Calculated properties

Q: What does DFT (LDA) give for Hg2ClI [#107] (under uniaxial strain of +3% in the [110] direction)?
A: The atomic volume is 29.8 Å^3/atom.

Q: What does DFT-r2SCAN give for MgLa4OS6 [#186] (under uniaxial strain of +2% in the [0001] direction)?
A: The atomic volume is 22.7 Å^3/atom.

Task: estimate the PET-OMat-S (machine-learned potential) result for Magnéli phase V5O9.
Answer: atomic volume 10.7 Å^3/atom
When it is measured, the volume is 10.09 Å³/atom (diffraction).

Task: estimate the DFT-PBEsol result for NbTa2N3 [#143].
Answer: atomic volume 11.2 Å^3/atom

Q: What does PET-OMat-S+D3(BJ) (machine-learned potential) give for copper cobalt tin sulfide (Cu2CoSnS4) [#42] (+2% biaxial strain parallel to (001))?
A: The atomic volume is 19.2 Å^3/atom.
Measurements on unstrained Cu2CoSnS4 (I-42m) find a volume of 19.63 Å³/atom (diffraction).

Task: estimate the PET-OMat-S (machine-learned potential) result for CrNbTiN3 [#164] (P-3m1 site ordering, fraction of unlike pairs = 33%).
Answer: atomic volume 9.8 Å^3/atom

Task: estimate the DFT-PBE result for LiRhIn2 [Fm-3m].
Answer: atomic volume 17.4 Å^3/atom

Task: estimate the SevenNet-l3i5 (machine-learned potential) result for Fe2P-type dinickel phosphide.
Answer: atomic volume 11.1 Å^3/atom
Experiment gives Ni2P (P-62m) a volume of 11.17 Å³/atom (diffraction).

Task: estimate the PET-OMAD-S (machine-learned potential) result for Ge3Si [#187].
Answer: atomic volume 22.0 Å^3/atom

Task: estimate the DFT-PBE result for Ni2MnGa [Fm-3m] (-0.5% biaxial strain in the (001) plane).
Answer: atomic volume 12.3 Å^3/atom

Q: What does PET-MAD-S 1.6 (machine-learned potential) give for rhombohedral LaAlO3 [R-3c] (+2% biaxial strain in the (0001) plane)?
A: The atomic volume is 11.2 Å^3/atom.
As measured, unstrained LaAlO3 (R-3c) has a volume of 11.05 Å³/atom (diffraction).

Task: estimate the r2SCAN+rVV10 result for PbZrSr2O6 [#99].
Answer: atomic volume 14.6 Å^3/atom